Simulation summary

SnAsTe3 (R3m) / r²SCAN+rVV10 / volume: 30 Å³ per atom
calcium actinium vanadium oxide CaAcV$_{2}$O$_{6}$ (Pmc2$_{1}$) / r2SCAN / volume: 12 Å³ per atom
Mn$_{5}$Br$_{6}$Cl$_{6}$ (P1) / r²SCAN+rVV10 / volume: 25 Å³ per atom
uranium boride UB$_{12}$ (Fm$\bar{3}$m) / PBE / volume: 8 Å³ per atom [measured: volume 8.01 Å³/atom (diffraction)]
LaSbO4 (C2/c) / r2SCAN / volume: 14 Å³ per atom
LiAgPdI6 (P312) / r²SCAN+rVV10 / volume: 33 Å³ per atom
strontium cadmium hafnium oxide SrCdHf$_{2}$O$_{6}$ (R3) / r²SCAN+rVV10 / volume: 14 Å³ per atom
KCuScSe3 (Cmcm) / r²SCAN+rVV10 / volume: 24 Å³ per atom
tetragonal Na3PS4 (P-421c) / HSE06 / volume: 22 Å³ per atom [measured: volume 21.44 Å³/atom (300 K, diffraction)]
MAX-phase Cr$_{2}$GaN / PBEsol / volume: 11 Å³ per atom
lutetium tantalum osmium silicide LuTaOs$_{2}$Si (P4/mbm) / PBE / volume: 17 Å³ per atom
TlNiF4 (I41/a) / r²SCAN+U / volume: 17 Å³ per atom
BaMn(BO$_{3}$)$_{2}$ (R$\bar{3}$) / r²SCAN+rVV10 / volume: 12 Å³ per atom
intermetallic MgAuGa$_{2}$ (P6$_{3}$mc) / r2SCAN / volume: 18 Å³ per atom
TaTc4P2 (P42/mnm) / r2SCAN / volume: 14 Å³ per atom
barium silver lead sulfide BaAg$_{4}$PbS$_{4}$ (P$\bar{3}$m1) / HSE06 / volume: 23 Å³ per atom
Ti₂TcZn (Fm3̄m) / r2SCAN / volume: 15 Å³ per atom
C8H6O4S2 (P-1) / r²SCAN+D4 / volume: 11 Å³ per atom
SiBrF$_{3}$ (P2$_{1}$) / r²SCAN+rVV10 / volume: 19 Å³ per atom
VSiAs (P4/nmm) / r2SCAN / volume: 14 Å³ per atom
intermetallic La$_{2}$AgIn$_{3}$ (P3m1) / r2SCAN / volume: 28 Å³ per atom
ordered Ta$_{0.25}$Nb$_{0.75}$ (Pm$\bar{3}$n) / r2SCAN / volume: 19 Å³ per atom
Y2TcOs3 (P63/mmc) / r2SCAN / volume: 18 Å³ per atom
CuSbS2 (Pnma) / PBE / volume: 24 Å³ per atom [measured: volume 20.69 Å³/atom (diffraction)]